With PBE+D3(BJ), we obtain for Bi4S3Te3 in R3m, no. 160 ((001) biaxial strain, ε = +3%) a lattice constant a of 4.314 Å, a lattice constant c of 55.59 Å, a density of 7.312 g/cm³, a mean distance to the nearest neighbour of 2.979 Å, a shortest distance from Te to its first shell of neighbours of 3.041 Å and a longest distance from Te to its first shell of neighbours of 3.057 Å.

With PBEsol, we obtain for MgNiCr4O8 in F-43m, no. 216 ((111) biaxial strain, ε = +3.6%) a lattice constant a of 8.403 Å, a density of 4.704 g/cm³, a mean distance to the nearest neighbour of 1.980 Å, a shortest distance from O to its first shell of neighbours of 1.946 Å, a longest distance from O to its first shell of neighbours of 2.029 Å and a strain normal to the (111) plane of -3.247 %.

Experiment gives unstrained CuGaSe2 (chalcopyrite, I-42d) a = 5.6 Å (X-ray diffraction) and a density of 5.56 g/cm³. With PBEsol, we obtain for chalcopyrite CuGaSe2 in I-42d, no. 122 (uniaxial strain ε = +3% along [110]) a lattice constant a of 5.660 Å, a lattice constant c of 10.88 Å, a density of 5.553 g/cm³, a mean distance to the nearest neighbour of 2.400 Å, a shortest distance from Se to its first shell of neighbours of 2.389 Å and a longest distance from Se to its first shell of neighbours of 2.450 Å.

Calculations on MnFe5 in P-3m1 (+0.75% biaxial strain in the (0001) plane) with PBEsol yield a lattice constant a of 3.963 Å, a lattice constant c of 4.795 Å, a density of 8.509 g/cm³, a mean distance to the nearest neighbour of 2.392 Å, a shortest distance from Mn to its first shell of neighbours of 2.397 Å and a longest distance from Mn to its first shell of neighbours of 2.423 Å.

With PBEsol, we obtain for HfZr2S6 in P-3m1, no. 164 ((0001) biaxial strain, ε = -4.5%) a lattice constant a of 4.475 Å, a lattice constant c of 9.961 Å, a density of 5.319 g/cm³, a mean distance to the nearest neighbour of 2.606 Å, a shortest distance from Zr to its first shell of neighbours of 2.618 Å and a longest distance from Zr to its first shell of neighbours of 2.685 Å.

Calculations on Pb3F5I in Cmc21, no. 36 with r2SCAN yield a lattice constant a of 4.341 Å, a lattice constant b of 7.441 Å, a lattice constant c of 22.61 Å, a density of 7.672 g/cm³, a mean distance to the nearest neighbour of 2.491 Å and a shortest distance from Pb to its first shell of neighbours of 2.315 Å.

Calculations on InAlGa3Sb5 in Pm, no. 6 (uniaxial strain ε = +1% along [001]) with PBEsol yield a lattice constant a of 7.559 Å, a lattice constant b of 4.407 Å, a lattice constant c of 18.28 Å, a density of 5.286 g/cm³, a mean distance to the nearest neighbour of 2.675 Å and a shortest distance from Sb to its first shell of neighbours of 2.658 Å.

In experiments on Li2SrSiO4 (P3121) at ambient pressure, a = 5.023, c = 12.457 Å. With PBEsol, we obtain for Li2SrSiO4 in P3121, no. 152 (at p = 15 GPa) a lattice constant a of 4.801 Å, a lattice constant c of 12.00 Å, a density of 4.025 g/cm³, a mean distance to the nearest neighbour of 1.780 Å, a shortest distance from Li to its first shell of neighbours of 1.827 Å and a longest distance from Li to its first shell of neighbours of 1.918 Å.

With PBEsol, we obtain for Pb2HfNbO6 in P4/mmm, no. 123 (uniaxial strain ε = +0.5% along [001]) a lattice constant a of 4.074 Å, a lattice constant c of 8.210 Å, a density of 9.529 g/cm³, a mean distance to the nearest neighbour of 2.199 Å, a shortest distance from O to its first shell of neighbours of 2.014 Å and a longest distance from O to its first shell of neighbours of 2.091 Å.

Experimentally, Ho2Ni3Si5 (Ibam) has a = 9.525, b = 11.059, c = 5.603 Å (polycrystal, 10 K, neutron powder diffraction just above the Néel point, on the paper's own axes). With PBE, we obtain for Ho2Ni3Si5 in Ibam, no. 72 a lattice constant a of 9.572 Å, a lattice constant b of 11.10 Å and a lattice constant c of 5.624 Å.

Calculations on ZnGeN2 in P-6m2, no. 187 with PBE+D3(BJ) yield a lattice constant a of 3.251 Å, a lattice constant c of 5.655 Å, a density of 5.325 g/cm³ and a mean distance to the nearest neighbour of 1.877 Å.

With r2SCAN, we obtain for ScInN2 in P4/mmm, no. 123 (uniaxial strain ε = -0.5% along [110]) a lattice constant a of 3.232 Å, a lattice constant c of 4.631 Å, a density of 6.446 g/cm³, a mean distance to the nearest neighbour of 2.278 Å, a shortest distance from Sc to its first shell of neighbours of 2.278 Å and a longest distance from Sc to its first shell of neighbours of 2.315 Å.

Calculations on Si11C in Cm, no. 8 with r2SCAN yield a lattice constant a of 13.85 Å, a lattice constant b of 3.699 Å, a lattice constant c of 8.899 Å, a density of 2.435 g/cm³, a mean distance to the nearest neighbour of 2.206 Å and a β of the conventional cell of 106.2 °.

Calculations on Ag2NiGeO4 in Pmm2, no. 25 with PBEsol yield a lattice constant a of 2.846 Å, a lattice constant b of 3.763 Å, a lattice constant c of 8.729 Å, a density of 7.300 g/cm³, a mean distance to the nearest neighbour of 2.011 Å and a shortest distance from O to its first shell of neighbours of 1.849 Å.

With PBE, we obtain for GeSi2N4 in I-42d, no. 122 a lattice constant a of 6.587 Å, a lattice constant c of 6.683 Å, a density of 4.234 g/cm³ and a mean distance to the nearest neighbour of 1.769 Å.

With PBEsol, we obtain for Ag3In3SnSb in Pmm2, no. 25 a lattice constant a of 4.384 Å, a lattice constant b of 5.970 Å, a lattice constant c of 7.029 Å, a density of 8.200 g/cm³, a mean distance to the nearest neighbour of 2.895 Å and a shortest distance from Ag to its first shell of neighbours of 2.823 Å.